Computed values

Calculations on K$_2$MgWO$_2$(AsO$_4$)$_2$ in P1 with HSE06 yield a theoretical band gap of 4.79 eV.

Calculations on Mg$_4$O$_3$(OH)$_2$ in P-3m1 with HSE06 yield a theoretical band gap of 6.23 eV.

Calculations on ZnIn$_2$SnP$_4$ in I-4 with r2SCAN yield a B$_0$ of 71 GPa.

With r²SCAN+rVV10, we obtain for AgSbP$_2$Te$_6$ in R-3 a shear modulus μ of 10 GPa and a Young modulus of 27 GPa.

With r2SCAN, we obtain for an isolated Ag impurity in Ti$_3$N in R-3c a solution energy of Ag relative to its pure element of 2.45 eV, an Ag solution enthalpy at saturation of 2.59 eV and a misfit volume of Ag of 1.0 Å³.

Calculations on AgBiTe$_2$ in R-3m with r2SCAN yield a V/N of 29.7 Å³ per atom. In the lab, AgBiTe2 (P-3m1) shows a volume of 29.89 Å³/atom (diffraction).

Calculations on BaRu$_2$Sb$_2$ in I4/mmm with r²SCAN+rVV10 yield a density of 8.04 g/cm3, an E$_{hull}$ (compound itself excluded from the hull) of 58 meV atom⁻¹, an atomisation energy per atom of 4.76 eV/atom and an electronic DOS g(E$_F$) of 0.32 per eV per atom.

Calculations on a (001)-oriented surface of MnIr$_5$ in P2/m with r2SCAN yield a work function of 5.32 eV.

Calculations on Ga7AlAs8 in F-43m with HSE06 yield a theoretical band gap of 1.46 eV.

With r2SCAN, we obtain for the neutral barium vacancy in BaPO$_3$F in P2$_1$/c a vacancy-induced change in total magnetic moment of 2 Bohr magnetons.

With r2SCAN, we obtain for YTaC$_2$ in Pnma a shear modulus μ of 106 GPa and a Young modulus of 268 GPa.

With HSE06 (on a learned potential's structures, which DFT didn't relax again where its forces were small, with any size correction from that potential's own relaxations, and in HSE06's lattice), we obtain for zircon-type ScVO$_4$ in I4$_1$/amd a HSE06 migration barrier of interstitial Cu along the lowest-energy path of 0.012 eV.

With r2SCAN, we obtain for LaNi$_2$SnSb in P4/nmm a net spin moment of 0.00 μ_B/atom.

Calculations on YRu2 in P63/mmc with r2SCAN yield a density of 9.14 g/cm3, an E$_{hull}$ (compound itself excluded from the hull) of -123 meV atom⁻¹ and an atomisation energy per atom of 5.89 eV/atom.

Calculations on Pd$_7$Se$_2$ in P2$_1$/c with PBEsol yield a net spin moment of 0.00 μ_B/atom.

With r²SCAN, without spin-orbit coupling, over all directions, we obtain for HfZr2N4 in Pnma an effective mass of electrons of 1.45 m₀.

Calculations on SrSc$_2$O$_4$ in Pnma with r2SCAN yield a theoretical band gap of 4.01 eV.

Calculations on Nb$_4$WSe$_{10}$ in Cmcm with r²SCAN+rVV10 yield a B$_0$ of 46 GPa.

Calculations on CuBC$_4$N$_4$ in P-43m with r2SCAN yield a density of 1.90 g/cm3, an E$_{hull}$ (compound itself excluded from the hull) of 493 meV atom⁻¹ and an atomisation energy per atom of 5.75 eV/atom. Measurements on it find a density of 1.94 g/cm³ (experimental density, not X-ray).

Calculations on Ti3Sn7O20 in Cmmm with DD-r²SCANH with spin-orbit coupling yield a theoretical band gap of 4.47 eV.

Calculations on a (11-23)-oriented surface of Ac$_3$Rh$_2$ in R-3c with r2SCAN yield a surface formation energy of 0.82 J/m^2.

With r2SCAN, we obtain for V$_3$W$_5$ in P4/mmm a density of 15.03 g/cm3, an E$_{hull}$ (compound itself excluded from the hull) of 2 meV atom⁻¹, an atomisation energy per atom of 6.82 eV/atom and an electronic DOS g(E$_F$) of 0.47 per eV per atom.

With r2SCAN, we obtain for the (21-30) surface of alpha-Si3N4 in P31c (remark: may be polar) a surface formation energy of 2.97 J/m^2. When Si3N4 (phase not stated) is measured, the mean surface energy is 1.8 J/m² (clean powder).

With r2SCAN, we obtain for the (110) surface of BiPtS in P213 a surface formation energy of 0.56 J/m^2.

With r2SCAN, we obtain for BaTbAgS3 in C2/m a V/N of 24.9 Å³ per atom.

Calculations on A15 V3Si in Pm-3n with r²SCAN+rVV10 yield a ΔH$_f$ of -0.52 eV/atom. Measurements on it find a formation enthalpy of -36 kcal/mol (298 K).

Calculations on the neutral indium vacancy in MgPdIn$_4$ in I4/mcm (in the indium-rich limit) with r2SCAN yield an E$_f$ of 0.77 eV.

With r²SCAN+rVV10, we obtain for ScZr$_2$In in I4/mmm a shear modulus μ of 47 GPa and a Young modulus of 120 GPa.

Calculations on a (21-30)-oriented surface of Zr$_5$Pb$_3$Si in P6$_3$/mcm with r2SCAN yield a work function of 4.06 eV.

With HSE06, we obtain for RbMgP in P4/nmm a theoretical min. direct gap of 2.35 eV, a theoretical E$_g$^SOC of 2.26 eV, a density of 2.91 g/cm3 and an E$_{hull}$ (compound itself excluded from the hull) of -103 meV atom⁻¹.

Calculations on iron in an interstitial position in InIr$_2$O$_6$ in P2$_1$/m with r2SCAN yield an effective volume of one added iron atom of 9.5 Å³ and a M$_{tot}$(host cell + one Fe atom) − M$_{tot}$(host cell) of 5.58 Bohr magnetons.

With r²SCAN+rVV10, we obtain for a (012)-oriented surface of Ca$_2$ZnAsN in P2$_1$/m a valence band maximum below the vacuum level of 3.91 eV.